formula  space group  case  method  remark  result  experiment
Hf5Al  Cmmm  -  HISS  -  D(E) averaged from about 0.2 eV below to about 0.2 eV above E_F 0.697 states/eV per atom  -
YZn3Al2  P6/mmm  -  r2SCAN  -  D(E) averaged from about 0.2 eV below to about 0.2 eV above E_F 0.471 states/eV per atom; orientationally averaged unscreened plasma frequency 5.303 eV; Drude plasma frequency for light polarized in the basal plane 5.133 eV; c-axis unscreened plasma energy 5.627 eV; ⟨ρλ⟩ (orientational average) 11.70 10⁻¹⁶ Ω m²; ab-plane ρ × λ 12.03 10⁻¹⁶ Ω m²  -
InAl4N2As3  R3m  -  PBEsol  -  D(E) averaged from about 0.2 eV below to about 0.2 eV above E_F 0.090 states/eV per atom  -
PdNi2Al3  P4/mmm  -  OFR2  -  D(E) averaged from about 0.2 eV below to about 0.2 eV above E_F 0.390 states/eV per atom  -
Ni2CuGa  P4/mmm  -  LDA (VWN)  -  D(E) averaged from about 0.2 eV below to about 0.2 eV above E_F 0.291 states/eV per atom  -
BaMgAl3  I-4m2  -1% axial strain in the [100] direction  r2SCAN  -  D(E) averaged from about 0.2 eV below to about 0.2 eV above E_F 0.336 states/eV per atom; E_strain 0.541 meV/atom; σ_uniaxial (tensile > 0) -0.742 GPa  -
Ti3Ir2ZnGaAl2  Amm2  -  PBEsol  -  D(E) averaged from about 0.2 eV below to about 0.2 eV above E_F 0.758 states/eV per atom; Hill-averaged shear modulus G_H 82.68 GPa; Young's modulus (Voigt–Reuss–Hill average) 213.0 GPa; polycrystalline Poisson's ratio ν (Hill average) 0.288; longitudinal wave velocity of the polycrystalline aggregate 5.586 km/s; isotropic aggregate V_S 3.047 km/s  -
Mg3TiRh4  R-3m  -  PBEsol  -  D(E) averaged from about 0.2 eV below to about 0.2 eV above E_F 0.411 states/eV per atom; Hill-averaged shear modulus G_H 71.76 GPa; Young's modulus (Voigt–Reuss–Hill average) 185.6 GPa; stiffness matrix element C11 247.6 GPa; stiffness matrix element C12 105.8 GPa; stiffness matrix element C13 93.82 GPa  -
SnSi2  Imma  -2.25% equibiaxial strain in (001), other strain components zero  HSE06  -  D(E) averaged from about 0.2 eV below to about 0.2 eV above E_F 0.067 states/eV per atom  -
Ti3Rh  Fm-3m  -  PBEsol+SOC  not the ground state  D(E) averaged from about 0.2 eV below to about 0.2 eV above E_F 1.575 states/eV per atom; largest atomic spin magnetic moment 0.803 μB; largest magnitude of the atomic orbital moment μ_L 0.018 μB  -
PdFeOTe  P4/nmm  -  optB88-vdW+U  -  D(E) averaged from about 0.2 eV below to about 0.2 eV above E_F 0.431 states/eV per atom; spin polarization ratio near the Fermi energy -2.79 %; largest atomic spin magnetic moment 3.843 μB  -
ZnAgCu  I4mm  -  LDA  -  D(E) averaged from about 0.2 eV below to about 0.2 eV above E_F 0.248 states/eV per atom  -
CaPdSn  P4/nmm  -  LDA  -  D(E) averaged from about 0.2 eV below to about 0.2 eV above E_F 0.622 states/eV per atom  -
Mn2CoGa  F-43m  +2.4% equibiaxial strain in (111), other strain components zero  WC  -  D(E) averaged from about 0.2 eV below to about 0.2 eV above E_F 1.068 states/eV per atom; ⟨v_F⟩ 2.229 10⁵ m/s; spin polarization ratio near the Fermi energy -39.65 %; largest atomic spin magnetic moment 3.148 μB  -
Ti2AgAl3  P3m1  -  LDA  -  D(E) averaged from about 0.2 eV below to about 0.2 eV above E_F 0.736 states/eV per atom  -
Ta2HfMoP4  Pmm2  -  PBEsol  -  D(E) averaged from about 0.2 eV below to about 0.2 eV above E_F 0.220 states/eV per atom; Hill-averaged shear modulus G_H 121.7 GPa; Young's modulus (Voigt–Reuss–Hill average) 303.5 GPa; polycrystalline Poisson's ratio ν (Hill average) 0.248; longitudinal wave velocity of the polycrystalline aggregate 5.988 km/s; isotropic aggregate V_S 3.468 km/s  -
infinite-layer SrCuO2  P4/mmm  +1.5% uniaxial strain along [100]  LDA  -  D(E) averaged from about 0.2 eV below to about 0.2 eV above E_F 0.183 states/eV per atom; ⟨v_F⟩ 6.634 10⁵ m/s  -
Au2Te2Se  C2/m  -  LDA  -  D(E) averaged from about 0.2 eV below to about 0.2 eV above E_F 0.481 states/eV per atom  -
Ru5PdSi4  P4/mmm  -  r2SCAN  -  D(E) averaged from about 0.2 eV below to about 0.2 eV above E_F 0.608 states/eV per atom  -
Ti2NP  R3m  at the lattice parameters of Ti2NAs  PBEsol  -  D(E) averaged from about 0.2 eV below to about 0.2 eV above E_F 0.158 states/eV per atom; ⟨v_F⟩ 3.664 10⁵ m/s; orientationally averaged unscreened plasma frequency 2.012 eV; Drude plasma frequency for light polarized in the basal plane 2.017 eV; c-axis unscreened plasma energy 2.001 eV; ⟨ρλ⟩ (orientational average) 48.62 10⁻¹⁶ Ω m²  -
Ti2CuB2  P4/mbm  -  r2SCAN  -  D(E) averaged from about 0.2 eV below to about 0.2 eV above E_F 0.502 states/eV per atom  -
Zr2MgIn  Cmmm  -  HSEsol+SOC  -  D(E) averaged from about 0.2 eV below to about 0.2 eV above E_F 0.566 states/eV per atom; ⟨v_F⟩ 4.313 10⁵ m/s  -
Ca2ZnGa  Fm-3m  -  HSE06  -  D(E) averaged from about 0.2 eV below to about 0.2 eV above E_F 0.450 states/eV per atom; ⟨v_F⟩ 8.493 10⁵ m/s  -
CuGa7  Fm-3m  -  PBEsol  -  D(E) averaged from about 0.2 eV below to about 0.2 eV above E_F 0.322 states/eV per atom  -
CaYPt2  Fm-3m  -  r2SCAN  -  D(E) averaged from about 0.2 eV below to about 0.2 eV above E_F 0.411 states/eV per atom; ⟨v_F⟩ 8.550 10⁵ m/s; orientationally averaged unscreened plasma frequency 6.551 eV; ⟨ρλ⟩ (orientational average) 10.61 10⁻¹⁶ Ω m²  -
NbRh2Cu  P4/mmm  at the lattice parameters of ZrRh2Cu  PBEsol+SOC  -  D(E) averaged from about 0.2 eV below to about 0.2 eV above E_F 0.279 states/eV per atom; ⟨v_F⟩ 4.504 10⁵ m/s  -
RaAu2Br6  Immm  at the lattice parameters of RaAu2Cl6  r2SCAN  -  D(E) averaged from about 0.2 eV below to about 0.2 eV above E_F 0.124 states/eV per atom  -
MgTaN2  P4/mmm  -  rMS-RPBEl  -  D(E) averaged from about 0.2 eV below to about 0.2 eV above E_F 0.178 states/eV per atom; ⟨v_F⟩ 9.501 10⁵ m/s  -
alpha-Ti  P63/mmc  -1% axial strain in the [0001] direction  PBEsol  -  D(E) averaged from about 0.2 eV below to about 0.2 eV above E_F 1.125 states/eV per atom; ⟨v_F⟩ 2.707 10⁵ m/s; orientationally averaged unscreened plasma frequency 4.007 eV; Drude plasma frequency for light polarized in the basal plane 4.014 eV; c-axis unscreened plasma energy 3.994 eV; ⟨ρλ⟩ (orientational average) 11.18 10⁻¹⁶ Ω m²  unstrained Ti (P63/mmc): plasma energy = 2.52 eV (Drude fit by eye to infrared optical constants)
Zr2MoCu  P4/mmm  -  HSE06  -  D(E) averaged from about 0.2 eV below to about 0.2 eV above E_F 0.697 states/eV per atom; ⟨v_F⟩ 4.363 10⁵ m/s  -
TiTa2Nb2  C2/m  -  optB88-vdW  -  D(E) averaged from about 0.2 eV below to about 0.2 eV above E_F 1.580 states/eV per atom  -
BaSrMg  F-43m  at the lattice parameters of BaSrIn  HISS  -  D(E) averaged from about 0.2 eV below to about 0.2 eV above E_F 1.379 states/eV per atom; ⟨v_F⟩ 2.978 10⁵ m/s  -